Computed values

At the r2SCAN level, indium germanide (In$_3$Ge$_2$) in P$\bar{3}$m1, No. 164 shows a volume of 25.9 Å³/atom. At the r2SCAN level, NaAgSn$_2$F$_{10}$·2H$_2$O in C2/m, No. 12 shows a calculated bandgap of 2.84 eV. According to HSE06, ilmenite-type MgGeO$_3$ has a calculated E$_g$^dir of 6.08 eV. In experiments on MgGeO3 (Pbca), the optical gap is 5.68 eV (polycrystal, 295 K, diffuse reflectance). According to r2SCAN, nickel molybdenum nitride (NiMoN$_2$) in P6$_3$/mmc, No. 194 has a magnetic moment per atom of 0.00 Bohr magnetons per atom. At the r²SCAN+U level, SrBiCoSbO$_6$ in R3, No. 146 shows an E$_f$ of -1.83 eV per atom. At the r²SCAN+rVV10 level, PtHfTeSe$_6$ in P2/m, No. 10 shows a density of 6.66 g/cc, an energy above the lowest-energy combination of other phases of 34 meV atom⁻¹ and a crystal binding energy relative to isolated atoms of 4.14 eV per atom. According to r2SCAN, molybdenum manganese silicide (MoMnSi) in Pnma, No. 62 has a magnetic moment per atom of 0.00 Bohr magnetons per atom. At the HSE06 level, Sc2TcO5 in C2/c shows a calculated E$_g$^dir of 2.82 eV and a calculated band gap with SOC of 2.46 eV. According to r2SCAN, Hf3Mn4Ni9 in P-3m1 has an E$_f$ of -0.28 eV per atom. According to r2SCAN, the La-Co-Bi compound La$_2$CoBi$_4$ in P$\bar{4}$m2, No. 115 has a magnetic moment per atom of 0.00 Bohr magnetons per atom. According to r2SCAN, strontium chromium tin arsenide (SrCrSnAs$_2$) in R$\bar{3}$m, No. 166 has an E$_f$ of -0.65 eV per atom. According to r²SCAN+rVV10, strontium yttrium fluoride (SrY$_2$F$_8$) in C2/m, No. 12 has a magnetic moment per atom of 0.00 Bohr magnetons per atom. At the r²SCAN+U+rVV10 level, bismuth nickel hafnium oxide (Bi$_2$NiHfO$_6$) in R$\bar{3}$m, No. 166 shows a magnetic moment per atom of 0.00 Bohr magnetons per atom. According to r²SCAN+rVV10, platinum carbide (PtC) in P$\bar{1}$, No. 2 has an E$_f$ of 0.07 eV per atom. At the r²SCAN+rVV10 level, La3MoAs5 in P21/m (remark: the magnetic order is undecided) shows a magnetic moment per atom of 0.00 Bohr magnetons per atom. According to r2SCAN, the (001) surface of Co2Pd4P in P4/mmm has a surface energy per unit area of 1.35 J/m². According to r²SCAN+U, copper palladium oxide (Cu$_2$PdO$_3$) in C2/c, No. 15 has an E$_f$ of -0.78 eV per atom. According to r2SCAN, scandium nickel platinum silicide (Sc$_6$Ni$_8$Pt$_8$Si$_7$) in Fm$\bar{3}$m, No. 225 (remark: the magnetic order is undecided) has a magnetic moment per atom of 0.04 Bohr magnetons per atom. At the HSE06 fit to orders level, Cu2MgMn3O8 in P4332 (transition: Curie) shows a T$_C$^MFA (HSE06 total-energy mapping) of 137 K, a Curie-Weiss temperature from HSE06 energy mapping of 137 K, a magnon band width W$_{mag}$ (HSE06 fit to spin configurations) of 35 meV and a spin-wave stiffness constant from a fit to HSE06 energies of magnetic configurations of 31 meV Å². When CuMg0.5Mn1.5O4 (alloy, spinel, Fd-3m) is measured, the Curie-Weiss temperature is 75 K (treated at 700 C in N2, cooled very slowly). At the r²SCAN+U level, copper osmium oxide (Cu$_3$Os$_4$O$_{12}$) in C2/m, No. 12 shows an E$_f$ of -0.96 eV per atom. At the r²SCAN+rVV10 level, LaLuTe3 in Pnma shows a calculated E$_g$^dir of 0.39 eV. At the r2SCAN level, the Fe-Co-Cu-Be compound FeCoCu$_2$Be$_3$ in Cmcm, No. 63 (remark: the magnetic order is undecided) shows a highest magnetic moment on any atom of 2.11 μ_B, a J$_s$ of 0.37 T and a magnitude of the spin polarisation P at the Fermi energy of 39 %. At the r2SCAN level, magnesium oxide (MgO) in Fm$\bar{3}$m, No. 225 shows a magnetic moment per atom of 0.00 Bohr magnetons per atom. According to r²SCAN+U, Fe3O4 in C2/m has an E$_f$ of -1.63 eV per atom. In the lab, Fe3O4 (magnetite, Fd-3m) shows a formation enthalpy of -1117.1 kJ/mol (298 K). According to r²SCAN+U, copper cadmium oxide (CuCd$_4$O$_5$) in I4/m, No. 87 has a shear modulus of 47 GPa and a Young's modulus (Y) of 129 GPa. According to r²SCAN+rVV10, palladium titanium sulfide (PdTiS$_2$) in P$\bar{3}$m1, No. 164 has a volume of 15.6 Å³/atom. At the r²SCAN+rVV10 level, the (11$\bar{2}$0) face of Sc-Nb-Mn compound ScNbMn$_4$ in R3m, No. 160 shows a surface energy per unit area of 2.08 J/m². At the r2SCAN level, the (310) face of vanadium manganese carbide (VMn$_3$C) in Pm$\bar{3}$m, No. 221 shows a work function of 3.90 eV. According to r2SCAN, barium indium aluminum silicide (BaInAlSi) in Ibca, No. 73 has a volume of 26.6 Å³/atom. At the r²SCAN+DMFT at 600 K with a fixed double counting, paramagnetic level, iron beryllium aluminum silicide (Fe$_9$Be$_9$AlSi$_8$) in I4mm, No. 107 (double counting: fixed, bands: r2scan, kelvin: 600) shows a charge gap of the paramagnetic DMFT solution of 0.0 eV, a DMFT mass enhancement of 1.08, a Sommerfeld parameter γ per f.u. in dynamical mean-field theory (DMFT) of 13.5 mJ/(mol K²), a largest long-lived local moment along one axis in paramagnetic DMFT of 0.02 μ_B and a highest DMFT-calculated instantaneous local moment along the quantization axis of 1.50 μ_B. According to r2SCAN, LaIn3O6 in Cmcm has a magnetic moment per atom of 0.00 Bohr magnetons per atom. According to r2SCAN, the Fe-Al compound Fe$_4$Al in I4/m, No. 87 has an E$_f$ of -0.09 eV per atom.